Simulation summary

Formula  Space group  expt.  Functional  Result
HfEr2Na2S6  C2/m  -  DFT (r2SCAN)  electron density of states mass 1.5 m_e; effective density of conduction states at 300 K 4.6e+19 per cm³; distance to the next conduction band 0.28 eV; hole mass 0.80 m_e; hole density of states mass 1.6 m_e; effective density of valence states at 300 K 5.1e+19 per cm³
Sr2RhPdBi2  Ibam  -  r2SCAN+rVV10  field gradient Vzz (Pd) 3.07 ×10²¹ V/m²; field gradient's asymmetry (Pd) 0.43; quadrupole coupling size (Pd) 49.0 MHz; highest NQR line (Pd) 14.2 MHz; field gradient Vzz (Bi) 3.52 ×10²¹ V/m²; field gradient's asymmetry (Bi) 0.70
Ti4CrN5  I4/mmm  -  hybrid DFT (HSE06)  theoretical band gap 0.00 eV
MgTa2O6 (magnesium ditantalate)  P321  MgTa2O6 (P42/mnm): optical gap = 4.28 eV (at an unstated temperature, from the absorption edge in transmission, on a single crystal), band gap = 4.28 eV (absorption edge in optical transmission)  GW (G0W0@r2SCAN)  theoretical least direct gap 5.60 eV; quasiparticle weight at valence top 0.76; quasiparticle weight at conduction bottom 0.81; theoretical band gap with spin-orbit coupling 5.49 eV; theoretical least direct gap with spin-orbit coupling 5.58 eV
K3FeS3O12  R-3  -  r2SCAN+U  nearest neighbours (S–O) 1.45 Å; nearest neighbours (Fe–O) 2.01 Å; nearest neighbours (K–O) 2.67 Å
AcRbGeSe4  P21/m  -  r2SCAN+rVV10  mean Bader charge (Rb) 0.83 e; mean Bader charge (Ac) 2.03 e; mean Bader charge (Ge) 1.00 e; mean Bader charge (Se) -0.97 e
Cr2PbSrO8  P-3m1  -  r2SCAN+SOC  valence spin splitting 0.00 meV; valence spin splitting coefficient α 0.00 eV Å; conduction spin splitting 0.00 meV; conduction spin splitting coefficient α 0.00 eV Å
GaNi3Mn  C2/c  -  DFT (r2SCAN)  field gradient Vzz (Mn) -0.87 ×10²¹ V/m²; field gradient's asymmetry (Mn) 0.43; quadrupole coupling size (Mn) 6.98 MHz; highest NQR line (Mn) 2.02 MHz; field gradient Vzz (Ga) 0.28 ×10²¹ V/m²; field gradient's asymmetry (Ga) 0.40
SnNpTlBr6  P-31c  -  r2SCAN+rVV10  energy above hull 74 meV/atom; cohesive energy 3.48 eV/atom; density 5.11 g/cm³; formation energy with spin-orbit coupling -1.250 eV/atom
C12H16CuN4O4  P21/c  -  r2SCAN+rVV10  mean Bader charge (N) -1.32 e; mean Bader charge (H) 0.08 e; mean Bader charge (Cu) 1.23 e; mean Bader charge (C) 0.64 e; mean Bader charge (O) -1.24 e
B2 CuSc  Pm-3m  -  DFT (r2SCAN)  electrons per atom (filled shells, Sc 3d) 2.0; band centre from the Fermi level (filled shells, Sc 3d) -1.91 eV; electrons per atom (filled shells, Cu 3d) 9.7; band centre from the Fermi level (filled shells, Cu 3d) -3.38 eV
Ba2NiTe3O12  R-3m  -  hybrid DFT (HSE06)  theoretical least direct gap 2.85 eV; theoretical band gap with spin-orbit coupling 2.85 eV
KHCO2 (potassium methanoate)  Cmcm  -  r2SCAN shifted to the HSE06 gap  onset of direct absorption at 1 per μm 6.96 eV; theoretical onset above band gap 0.84 eV; onset of direct absorption at 10 per μm 7.41 eV; direct absorption at 589 nm 0.00 per μm; efficiency of an ideal solar cell 0.5 μm thick by direct absorption 0.0 %
Fe2BaC2  I4/mmm  -  DFT (r2SCAN)  colour CIELAB (L*) 72; colour CIELAB (a*) 3; colour CIELAB (b*) 14; colour CIELAB (C*) 15
Mg3RhPt2  P-3m1  -  DFT (r2SCAN)  unscreened plasma energy of free electrons 5.60 eV; least unscreened plasma energy over polarisations 5.49 eV; lowest plasmon 15.74 eV; plasmonic quality −ε1/ε2 at 633 nm 0.62; sunlight absorbed by an opaque piece 33 %; daylight through a 10 nm film 27 %
PtY8Ge3Te4  R-3m  -  r2SCAN+rVV10  absorption of a small sphere in water (400 to 700 nm) 13 μm²/μm³; absorption of a small sphere in water (700 to 1350 nm) 6.8 μm²/μm³